Computed values

crystal & symmetry & method & calculated band gap [eV] & observed \\
\hline
rhombohedral V$_2$Mo$_2$O$_{11}$ & R$\bar{3}$m, rhombohedral & DD-r²SCANH with spin-orbit coupling & 1.8 & - \\
triclinic ordered ZnIn$_{3.75}$Ga$_{0.25}$ON$_4$ & P1, triclinic & r²SCAN+rVV10 & 0.2 & - \\
θ-CuAl2 & I4/mcm & r²SCAN+rVV10 & 0.0 & band gap 0 eV (Al2Cu type, a metal, no gap) \\
rhombohedral Ca$_3$GeTe$_4$ & R$\bar{3}$m, rhombohedral & r2SCAN & 1.9 & - \\
triclinic C$_{12}$H$_9$BNF$_5$ & P1, triclinic & r²SCAN+rVV10 & 1.9 & - \\
tetragonal CsAg$_2$As & I4$_1$/amd, tetragonal & HSE06+D3 & 1.3 & - \\
rhombohedral Sr$_6$ScAl(BO$_3$)$_6$ & R$\bar{3}$, rhombohedral & DD-r²SCANH with spin-orbit coupling & 8.9 & - \\
orthorhombic MgPd$_3$O$_6$ & Cmmm, orthorhombic & HSE06 & 1.4 & - \\
Na2GeS3 & Aea2 & r2SCAN & 3.0 & - \\
tetragonal La$_2$ScCu$_3$Sb$_4$ & I$\bar{4}$2d, tetragonal & r2SCAN & 0.2 & - \\
trigonal NaTiWCo$_2$As$_3$ & P3m1, trigonal & r2SCAN & 0.7 & - \\
rhombohedral KUS$_2$ & R$\bar{3}$m, rhombohedral & HSE06 & 0.5 & - \\
Si2CTe & P-421m & HSE06 & 2.4 & - \\
tetragonal Li$_3$CuH$_4$ & I$\bar{4}$2m, tetragonal & HSE06 & 3.2 & - \\
tetragonal K$_2$ZnSnTe$_4$ & I$\bar{4}$2m, tetragonal & HSE06 & 1.3 & - \\
tetragonal Pd$_5$HgS & P4/mmm, tetragonal & r2SCAN & 0.0 & - \\
orthorhombic Ge$_3$Te$_4$S$_2$ & Fdd2, orthorhombic & HSE06 & 1.8 & - \\
orthorhombic BeSnN$_2$ & Pna2$_1$, orthorhombic & HSE06 & 2.6 & - \\
tetragonal BePt$_2$S$_3$ & I$\bar{4}$m2, tetragonal & HSE06 & 2.1 & - \\
InCl3 & C2/m & r2SCAN & 4.2 & - \\
tetragonal CsFe$_2$As$_2$ & I4/mmm, tetragonal & HSE06 & 0.9 & band gap 0 eV (122-type iron pnictide, metallic, no gap) \\
orthorhombic TiCu$_4$Si & Cmcm, orthorhombic & r2SCAN & 0.0 & - \\
Ni2FeF6 & Pbcn & r²SCAN+U & 2.7 & - \\
rhombohedral SiB$_2$S$_3$ & R$\bar{3}$m, rhombohedral & HSE06 & 0.0 & - \\
cubic LiBaIrF$_6$ & F$\bar{4}$3m, cubic & HSE06 & 4.6 & - \\
orthorhombic WMoAlB$_2$ & Cmcm, orthorhombic & r2SCAN & 0.0 & - \\
monoclinic LiZnGaO$_3$ & P2$_1$, monoclinic & HSE06 & 4.1 & - \\
tetragonal BaAg$_2$SiTe$_4$ & I$\bar{4}$2m, tetragonal & r²SCAN+rVV10 & 0.2 & - \\
tetragonal Ni$_2$Rh$_2$Pt & I4/mmm, tetragonal & r2SCAN & 0.0 & - \\
trigonal Li$_3$Pd$_2$CuH$_9$ & P$\bar{3}$m1, trigonal & r2SCAN & 0.0 & - \\
cubic IrBe$_2$Al & Fm$\bar{3}$m, cubic & PBEsol & 0.0 & - \\
HgZn2BeSe4 & I-4 & DD-RSH-CAM with spin-orbit coupling & 2.4 & - \\